{"formula": "CdNiSe₂", "sg": "R3m", "xc": "PET-OMat-S (machine-learned potential)", "elastic stiffness c44 [GPa]": 3.85, "Poisson's ratio from the Hill-averaged bulk and shear moduli": 0.429, "aggregate compressional wave velocity V_P [km/s]": 3.403, "transverse acoustic velocity v_T in polycrystalline form [km/s]": 1.200, "elastic Debye temperature θ_D [K]": 141.2}
{"formula": "ordered Hf₀.₂₅Zr₀.₇₅N", "sg": "P-3m1", "xc": "PET-OMAD-S (machine-learned potential)", "elastic stiffness c44 [GPa]": 140.1, "Poisson's ratio from the Hill-averaged bulk and shear moduli": 0.236}
{"formula": "ordered Al₀.₇₅Ga₀.₂₅Te₀.₂₅Se₀.₃₇₅S₀.₃₇₅", "sg": "P3m1", "xc": "PET-OMat-S+D3(BJ) (machine-learned potential)", "elastic stiffness c44 [GPa]": 9.27, "highest zone-center phonon frequency of the computed cell [1/cm]": 453.4, "ΔE_mix vs. P3m1 Ga₈Te₂Se₃S₃ and P3m1 Al₈Te₂Se₃S₃ [meV per atom]": 6.459}
{"formula": "wurtzite cadmium selenide", "xc": "PET-OMAD-S (machine-learned potential)", "elastic stiffness c44 [GPa]": 12.45, "Poisson's ratio from the Hill-averaged bulk and shear moduli": 0.373, "aggregate compressional wave velocity V_P [km/s]": 3.528, "transverse acoustic velocity v_T in polycrystalline form [km/s]": 1.587, "elastic Debye temperature θ_D [K]": 175.1, "expt.": "C44 = 13.2 GPa (at room temperature, on a single crystal), Poisson's ratio = 0.37, longitudinal speed of sound = 3.86 km/s (single crystal, 300 K, piezoelectrically active mode), transverse speed of sound = 1.622 km/s (polycrystal, 295 K, ultrasonic pulse-echo), Debye temperature = 182 K"}
{"formula": "ordered Ga₀.₅Al₀.₅As₀.₅Sb₀.₅", "sg": "R3m", "xc": "DFT-PBEsol", "remark": "doubtful", "elastic stiffness c44 [GPa]": 29.20, "Poisson's ratio from the Hill-averaged bulk and shear moduli": 0.279, "theoretical Vickers hardness (H_v, empirical model) [GPa]": 4.554, "aggregate compressional wave velocity V_P [km/s]": 4.584, "transverse acoustic velocity v_T in polycrystalline form [km/s]": 2.537, "elastic Debye temperature θ_D [K]": 284.1}
{"formula": "CsTlClI", "sg": "P4mm", "xc": "PET-OMat-S+D3(BJ) (machine-learned potential)", "elastic stiffness c44 [GPa]": 0.37, "Poisson's ratio from the Hill-averaged bulk and shear moduli": 0.366}
{"formula": "ordered Na₀.₅Li₀.₅Ta₀.₅Nb₀.₅O₃", "sg": "R3", "xc": "SevenNet-0 (machine-learned potential)", "elastic stiffness c44 [GPa]": 42.18, "highest zone-center phonon frequency of the computed cell [1/cm]": 886.8, "ΔE_mix vs. R3 Li₂TaNbO₆ and R3 Na₂TaNbO₆ [meV per atom]": 14.35, "Poisson's ratio from the Hill-averaged bulk and shear moduli": 0.281, "aggregate compressional wave velocity V_P [km/s]": 5.401, "transverse acoustic velocity v_T in polycrystalline form [km/s]": 2.983}
{"formula": "GeSe", "sg": "R3m", "xc": "rVV10", "elastic stiffness c44 [GPa]": 25.35, "Poisson's ratio from the Hill-averaged bulk and shear moduli": 0.253, "aggregate compressional wave velocity V_P [km/s]": 3.631, "transverse acoustic velocity v_T in polycrystalline form [km/s]": 2.087, "elastic Debye temperature θ_D [K]": 237.1}
{"formula": "CrTaC₂", "sg": "P-6", "xc": "PET-OMat-S (machine-learned potential)", "elastic stiffness c44 [GPa]": 125.6, "highest zone-center phonon frequency of the computed cell [1/cm]": 764.2, "Poisson's ratio from the Hill-averaged bulk and shear moduli": 0.347, "aggregate compressional wave velocity V_P [km/s]": 6.515, "transverse acoustic velocity v_T in polycrystalline form [km/s]": 3.152, "elastic Debye temperature θ_D [K]": 480.4}
{"formula": "ordered GeTe₀.₂₅Se₀.₇₅", "sg": "R3m", "xc": "DFT-PBEsol", "elastic stiffness c44 [GPa]": 38.44, "highest zone-center phonon frequency of the computed cell [1/cm]": 142.9, "ΔE_mix vs. R3m GeTe and R3m GeSe [meV per atom]": 20.74, "Poisson's ratio from the Hill-averaged bulk and shear moduli": 0.228, "aggregate compressional wave velocity V_P [km/s]": 3.859, "transverse acoustic velocity v_T in polycrystalline form [km/s]": 2.290}
{"formula": "RuCuAl₄", "sg": "P4/mmm", "xc": "PET-OMAD-S (machine-learned potential)", "elastic stiffness c44 [GPa]": 41.83, "Poisson's ratio from the Hill-averaged bulk and shear moduli": 0.335, "aggregate compressional wave velocity V_P [km/s]": 5.777, "transverse acoustic velocity v_T in polycrystalline form [km/s]": 2.879, "elastic Debye temperature θ_D [K]": 380.5}
{"formula": "MnNiAs₂O₆", "sg": "R3m", "xc": "DFT-PBEsol", "elastic stiffness c44 [GPa]": 41.22, "highest zone-center phonon frequency of the computed cell [1/cm]": 717.5, "maximum local spin moment [μB]": 2.872, "Poisson's ratio from the Hill-averaged bulk and shear moduli": 0.300, "aggregate compressional wave velocity V_P [km/s]": 5.804, "transverse acoustic velocity v_T in polycrystalline form [km/s]": 3.100}